Calculated properties

Q: What does r2SCAN give for Cs2GaH5 [I4mm]?
A: The volume is 21.1 A^3/atom.

Q: What does r2SCAN give for Pt3Mg2Sc3 [No. 193]?
A: The volume is 18.9 A^3/atom.

Q: What does r²SCAN+rVV10 give for AgBaI3 [No. 12]?
A: The volume is 40.1 A^3/atom.

Task: estimate the r2SCAN result for RbH4Cl [No. 59].
Answer: volume 17.2 A^3/atom

Task: estimate the r²SCAN+rVV10 result for ZrI2 [P-1].
Answer: volume 34.5 A^3/atom
As measured, ZrI2 (P21/m) has a volume of 31.61 Å³/atom (diffraction).

Q: What does r2SCAN give for BaGeF6 [R-3]?
A: The volume is 13.6 A^3/atom.
In the lab, BaGeF6 (R-3m) shows a volume of 13.63 Å³/atom (diffraction).

Q: What does r2SCAN give for RuMnV4 [No. 123]?
A: The volume is 13.1 A^3/atom.

Q: What does r²SCAN+rVV10 give for BiGa2Sb [No. 122]?
A: The volume is 29.9 A^3/atom.

Q: What does r2SCAN give for GaZn3Cu12 [No. 123]?
A: The volume is 12.0 A^3/atom.

Q: What does r2SCAN give for GaNbNi2 [No. 194]?
A: The volume is 13.4 A^3/atom.

Task: estimate the r2SCAN result for Al2Pt7Sr3 [No. 166].
Answer: volume 19.2 A^3/atom

Task: estimate the r2SCAN result for BaZn2As2O8 [No. 148].
Answer: volume 13.1 A^3/atom
In experiments on BaZn2As2O8 (P21/c), the volume is 15.90 Å³/atom (diffraction).

Q: What does r²SCAN+rVV10 give for C17H12F4O [No. 2]?
A: The volume is 9.6 A^3/atom.

Task: estimate the r²SCAN+rVV10 result for TiCsSbO4 [No. 11].
Answer: volume 19.4 A^3/atom

Task: estimate the r2SCAN result for MgAgAl [Pnma].
Answer: volume 18.2 A^3/atom

Q: What does r2SCAN give for IrNiNb [No. 194]?
A: The volume is 14.0 A^3/atom.

Q: What does r²SCAN+rVV10 give for Li2TlReCl8 [P-1]?
A: The volume is 23.9 A^3/atom.

Q: What does r²SCAN+rVV10 give for AgRb6Cl8 [No. 148]?
A: The volume is 31.5 A^3/atom.

Q: What does r2SCAN give for FeHfB3 [No. 63]?
A: The volume is 9.3 A^3/atom.

Task: estimate the r2SCAN result for Ni3AsP [P21/c].
Answer: volume 12.6 A^3/atom

Q: What does r2SCAN give for Bi2ZnTi8 [No. 12]?
A: The volume is 18.6 A^3/atom.

Task: estimate the r2SCAN result for GaAu2Ba8 [No. 8].
Answer: volume 48.4 A^3/atom

Q: What does r²SCAN+rVV10 give for CrGaTe3 [No. 11]?
A: The volume is 29.6 A^3/atom.

Q: What does r²SCAN+rVV10 give for Ni2Te3 [No. 166]?
A: The volume is 21.4 A^3/atom.